Calculated properties

We ran r2SCAN on tetragonal Pb3Sn2SeTe4 in No. 107 (remark: doubtful: it includes the strain energy of another functional's geometry) and found that its energy of formation is -0.42 eV per atom.

When tetragonal ordered Al0.25In0.75 in No. 139 is calculated with PET-MAD-S 1.6 (machine-learned potential), the elastic constant C11 is 37.82 GPa, the elastic constant C12 is 56.62 GPa, the elastic constant C13 is 43.16 GPa, the elastic constant C33 is 51.70 GPa and the elastic constant C44 is 4.54 GPa.

We ran PBEsol+D3 on AlCl3 in C2/m and found that its volume is 21.3 Å³ per atom. In the lab, it shows a volume of 22.09 Å³/atom (diffraction).

When a (110) slab of cubic zinc telluride in No. 216 (8.7-Å-thick slab) is calculated with PBE, the electron affinity is 3.49 eV. Experiment gives ZnTe (cubic, F-43m) an electron affinity of 3.53 eV (298 K).

When a neutral O interstitial in delta-tungsten mononitride in No. 187 (supercell of 36 atoms) is calculated with PBEsol, the density of states within about 0.4 eV of the Fermi level is 0.430 states/eV per atom.

We ran PBE on C on the Ge site in orthorhombic ordered Si0.5Ge0.5 in No. 44 ((110)-oriented, in-plane biaxial strain of -1.2%, 1 of 16 sites doped) and found that its lattice constant a is 3.921 Å, its lattice constant b is 3.906 Å, its lattice constant c is 5.545 Å, its mean distance from the doped site to its 4 nearest neighbours is 2.018 Å and its change in volume per atom is -2.131 %.

When a (111) slab of fluorite-type cobalt disilicide (15.4-Å-thick slab) is calculated with LDA, the work function is 5.28 eV. As measured, CoSi2 (Fm-3m) has a work function of 4.55 eV (polycrystal).

We ran PBE on cubic spinel SiGe2N4 and found that its highest zone-centre vibration of the computed cell is 831.2 cm⁻¹ and its energy of mixing from Ge3N4 and Si3N4 in the Fd-3m structure is 83.45 meV/atom.

When monoclinic B2NAs in No. 12 is calculated with PBE, the volume is 11.4 Å³ per atom.

When a (10-10) slab of hexagonal ZrRu2 in No. 194 (4.4-Å-thick slab) is calculated with PBEsol, the mean distance to the nearest neighbour is 2.584 Å, the distance between the film's outermost nuclei is 3.092 Å and the shortest distance between two atoms is 2.384 Å.

When the (110) surface of Pb3Se2Te in I4/mmm (9.3 Å film) is calculated with PBE, the ionization potential is 4.31 eV.

We ran r2SCAN on a (001) slab of rocksalt magnesium selenide (10.9-Å-thick slab) and found that its ionization potential is 5.64 eV.